Computed values

We ran hybrid DFT (HSE06) on Sr2H5N in Imm2, No. 44 and found that its theoretical band gap is 4.3 eV.

We ran hybrid DFT (HSE06) on half-Heusler CaLiAs and found that its theoretical band gap is 2.4 eV.

When LiNaTe in P-62m, No. 189 is calculated with HSEsol, the theoretical band gap is 3.1 eV.

We ran hybrid DFT (HSE06) on Na2AgCd2O2F3 in I4mm and found that its theoretical band gap is 1.2 eV.

We ran hybrid DFT (HSE06) on sulvanite-type copper tantalum sulfide in P-43m, No. 215 and found that its theoretical band gap is 2.9 eV. In the lab, Cu3TaS4 (P-43m) shows an optical gap of 2.7 eV (at an unstated temperature, by optical absorption).

When CdCsAsS3 in Ama2, No. 40 is calculated with hybrid DFT (HSE06), the theoretical band gap is 3.3 eV.

We ran hybrid DFT (HSE06) on (HClO)(BrClO) in P21 and found that its theoretical band gap is 3.1 eV.

We ran DFT (r2SCAN) on AlGeSbO6 in P42nm, No. 102 and found that its theoretical band gap is 2.8 eV.

We ran hybrid DFT (HSE06) on MgRb2SiS4 in C2, No. 5 and found that its theoretical band gap is 4.3 eV.

When lithium aluminum nitride in Pn-3m, No. 224 is calculated with DFT (r2SCAN), the theoretical band gap is 2.9 eV. Experimentally, Li3AlN2 (cubic, Ia-3) has a band gap of 4.4 eV.

We ran hybrid DFT (HSE06) on CuCs2As in Cmcm, No. 63 and found that its theoretical band gap is 1.7 eV.

We ran DD-r2SCANH with spin-orbit coupling on SrHCl in P4/nmm and found that its theoretical band gap is 6.4 eV.

We ran HSEsol on Al2LiRbSe4 in P31, No. 144 and found that its theoretical band gap is 3.7 eV.

We ran HSE06+D3 on CrNaBr3 in Pnma, No. 62 and found that its theoretical band gap is 2.1 eV.

When Y2Ti2O4Se3 in I4/mmm is calculated with hybrid DFT (HSE06), the theoretical band gap is 1.6 eV.

When YNiO3 in R-3 is calculated with r2SCAN+U, the theoretical band gap is 0.3 eV.